DFT results

vdW-DF-C09 gives the rutile HfO2 (0 0 1) surface (14.6 Å film) (remark: doubtful: it includes the strain energy of another functional's geometry) a specific surface energy of 2.2 J/m2. Measurements on the (111) surface of TiPt3 (Pm-3m) find a work function of 5.02 eV (single crystal, (111) face, ultraviolet photoelectron spectroscopy). r²SCAN gives the L12 TiPt3 (1 1 1) surface (13.5 Å film) an electron work function of 5.3 eV. PBEsol+D3(BJ) gives neutral antisite Cd on the Te sublattice (next to 3 Cd and 1 Zn) in rhombohedral CdZnTe2 (No. 160) (28-atom cell, from the pure elements) (remark: doubtful: it includes the strain energy of another functional's geometry) a formation energy E_f of 3.5 eV. PBE0@PBE predicts that monoclinic B12GeC2 (No. 8) has a calculated electronic band gap of 3.9 eV. GGA-PBE gives an As dopant on a Si site in orthorhombic NbWCSi (No. 25) (1 in 8) a DOS near EF (about ±0.4 eV) of 0.430 states/eV per atom. GGA-PBEsol predicts that a Sb dopant on a Te site (site 3 of 4) in rhombohedral Sn4GeSeTe4 (No. 160) (25% Sb) has a cell parameter a of 4.283 angstrom, a unit-cell parameter c of 53.40 angstrom, an average distance from the impurity site to the 6 nearest atoms of 3.011 angstrom and a relative change in mean atomic volume of -2.980 %. PBE0@PBE predicts that the orthorhombic GaAl2P2N (1 0 0) surface (No. 44) (9.0 Å film) has a calculated direct gap Eg,dir of 2.344 eV. GGA-PBEsol gives trigonal Zn4S3Te (No. 156) (remark: without LO-TO splitting) a highest optical phonon frequency at Γ of 335 cm-1. GGA-PBE predicts that the monoclinic Ti3Mo4 (1 1 0) surface (No. 12) (4.2 Å film) has a DOS near EF (about ±0.2 eV) of 1.492 states/eV per atom. GGA-PBE predicts that monoclinic Cs3KSe6 (No. 8) has a mean nearest-neighbour (NN) distance of cesium for a coordination number of 8 of 3.760 angstrom and a mean nearest-neighbour (NN) distance of potassium for a coordination number of 8 of 3.668 angstrom. PET-OMAD-S+D3(BJ) (machine-learned potential) predicts that monoclinic Zn6Te2SSe3 (No. 5) has a ΔEf of -0.5 eV atom⁻¹. optB88-vdW gives a Sb dopant on a S site (3-fold site) in trigonal Ge3C2S2 (No. 143) (1 in 8) a DOS near EF (about ±0.4 eV) of 0.138 states/eV per atom.